Calculated properties

PBEsol run on trigonal Ru3AlHf2 (P-3m1) finished: theoretical density = 12.38 g/cc, ⟨d_NN⟩ = 2.649 angstrom, a = 4.455 angstrom, c = 5.364 angstrom, mean bond length at the Hf site for 8-fold coordination = 2.711 angstrom, mean bond length at the Al site for 8-fold coordination = 2.718 angstrom
PBE run on cubic copper vanadium selenide (P-43m) finished: theoretical density = 5.137 g/cc, ⟨d_NN⟩ = 2.387 angstrom, a = 5.648 angstrom, mean bond length at the Se site for 4-fold coordination = 2.407 angstrom [experiment: a = 5.564 Å (X-ray diffraction)]
PBEsol run on monoclinic Zn6Eu3As4P2 (C2/m) finished: theoretical density = 6.660 g/cc, ⟨d_NN⟩ = 2.547 angstrom, a = 7.137 angstrom, b = 12.36 angstrom, c = 6.840 angstrom, cell angle beta (conventional cell) = 90.11 °
r2SCAN run on tetragonal Cu3CdTh8 (P422) finished: theoretical density = 11.28 g/cc, ⟨d_NN⟩ = 3.003 angstrom, mean bond length at the Cu site for 10-fold coordination = 3.074 angstrom, mean bond length at the Cd site for 10-fold coordination = 3.144 angstrom
PBE run on monoclinic PtWTa2Si3Ge (Pm) finished: theoretical density = 11.98 g/cc, ⟨d_NN⟩ = 2.522 angstrom, a = 4.808 angstrom, b = 4.179 angstrom, c = 6.269 angstrom, cell angle beta (conventional cell) = 99.05 °
PBE+D3(BJ) run on WMo2VSO7 (Cm) finished: theoretical density = 6.482 g/cc, ⟨d_NN⟩ = 2.031 angstrom, a = 21.49 angstrom, b = 2.846 angstrom, c = 4.907 angstrom, cell angle beta (conventional cell) = 103.0 °
PBE run on In3Ga2N2As3 (Cm) finished: theoretical density = 5.818 g/cc, ⟨d_NN⟩ = 2.238 angstrom, a = 20.43 angstrom, b = 3.887 angstrom, c = 5.491 angstrom, cell angle beta (conventional cell) = 105.3 °
r2SCAN run on monoclinic InAl5N6 (C2/m) finished: theoretical density = 5.098 g/cc, ⟨d_NN⟩ = 2.012 angstrom, a = 9.274 angstrom, b = 4.194 angstrom, c = 5.883 angstrom, cell angle beta (conventional cell) = 108.2 °
PBE run on tetragonal PbCaB4C4 (I422) finished: theoretical density = 4.801 g/cc, ⟨d_NN⟩ = 1.805 angstrom, a = 5.381 angstrom, c = 8.089 angstrom, mean bond length at the Ca site for 16-fold coordination = 2.882 angstrom, mean bond length at the Pb site for 16-fold coordination = 2.882 angstrom
PBE run on cubic Cu7Co4Si (P-43m) finished: theoretical density = 7.115 g/cc, ⟨d_NN⟩ = 2.345 angstrom, a = 5.489 angstrom, mean bond length at the Si site for 4-fold coordination = 2.279 angstrom, mean bond length at the Cu site for 4-fold coordination = 2.392 angstrom
LDA run on monoclinic CdCaSi2O6 (C2/c) finished: theoretical density = 4.310 g/cc, ⟨d_NN⟩ = 1.733 angstrom, a = 9.957 angstrom, b = 9.287 angstrom, c = 5.202 angstrom, cell angle beta (conventional cell) = 102.5 °
PBEsol run on monoclinic yttrium pyrogermanate (C2/m) finished: theoretical density = 4.687 g/cc, ⟨d_NN⟩ = 1.843 angstrom, a = 6.970 angstrom, b = 9.120 angstrom, c = 4.959 angstrom, cell angle beta (conventional cell) = 102.1 °
PBEsol run on K3RbNa4Te4 (P-43m) finished: theoretical density = 2.846 g/cc, ⟨d_NN⟩ = 3.348 angstrom, a = 7.773 angstrom, mean bond length at the Rb site for 4-fold coordination = 3.422 angstrom, mean bond length at the K site for 4-fold coordination = 3.348 angstrom
PBEsol run on triclinic Ga4InSc3N8 (P1) finished: theoretical density = 5.160 g/cc, ⟨d_NN⟩ = 1.988 angstrom, a = 6.262 angstrom, b = 6.263 angstrom, c = 6.653 angstrom, mean bond length at the In site for 4-fold coordination = 2.133 angstrom
PBEsol run on trigonal Pb2SbAs3O12 (P312) finished: theoretical density = 6.636 g/cc, ⟨d_NN⟩ = 1.946 angstrom, a = 5.029 angstrom, c = 10.89 angstrom, mean bond length at the As site for 6-fold coordination = 1.870 angstrom, mean bond length at the Sb site for 6-fold coordination = 1.978 angstrom
PBE run on YInSi2O7 (C2) finished: theoretical density = 4.373 g/cc, ⟨d_NN⟩ = 1.747 angstrom, a = 6.820 angstrom, b = 8.885 angstrom, c = 4.763 angstrom, cell angle beta (conventional cell) = 101.8 °
PBE run on cubic TiAgTlCsF6 (F-43m) (remark: doubtful) finished: theoretical density = 5.504 g/cc, a = 9.014 angstrom, mean bond length at the Tl site for 12-fold coordination = 3.199 angstrom, mean bond length at the Cs site for 12-fold coordination = 3.199 angstrom
PBEsol run on tetragonal ordered Zn0.5Hg0.5Te (P-4m2) finished: theoretical density = 6.939 g/cc, ⟨d_NN⟩ = 2.688 angstrom, mean bond length at the Hg site for 4-fold coordination = 2.808 angstrom, mean bond length at the Zn site for 4-fold coordination = 2.649 angstrom
PBEsol run on orthorhombic Al3TiNiCoRh2 (Amm2) finished: theoretical density = 7.343 g/cc, ⟨d_NN⟩ = 2.531 angstrom, a = 3.030 angstrom, b = 8.232 angstrom, c = 8.201 angstrom, mean bond length at the Al site for 8-fold coordination = 2.552 angstrom
PBEsol run on orthorhombic RuTaTi2O8 (Immm) finished: theoretical density = 6.524 g/cc, ⟨d_NN⟩ = 1.962 angstrom, a = 5.879 angstrom, b = 6.544 angstrom, c = 6.691 angstrom, mean bond length at the Ru site for 6-fold coordination = 2.015 angstrom
PBEsol run on monoclinic In2AlSc9N12 (C2/m) finished: theoretical density = 5.123 g/cc, ⟨d_NN⟩ = 2.200 angstrom, a = 5.503 angstrom, b = 9.532 angstrom, c = 10.41 angstrom, cell angle beta (conventional cell) = 100.1 °
PBE run on monoclinic Ga2In4As3Sb3 (Cm) finished: theoretical density = 5.360 g/cc, ⟨d_NN⟩ = 2.649 angstrom, a = 23.01 angstrom, b = 4.425 angstrom, c = 7.664 angstrom, cell angle beta (conventional cell) = 109.2 °
PBE run on tetragonal ordered InSb0.5As0.5 (P-4m2) finished: theoretical density = 5.362 g/cc, ⟨d_NN⟩ = 2.749 angstrom, mean bond length at the Sb site for 4-fold coordination = 2.840 angstrom, mean bond length at the As site for 4-fold coordination = 2.718 angstrom
PBE run on tetragonal Al8Cu2PtIr (P422) finished: theoretical density = 6.507 g/cc, ⟨d_NN⟩ = 2.562 angstrom, a = 6.104 angstrom, c = 5.001 angstrom, mean bond length at the Pt site for 10-fold coordination = 2.614 angstrom, mean bond length at the Ir site for 10-fold coordination = 2.575 angstrom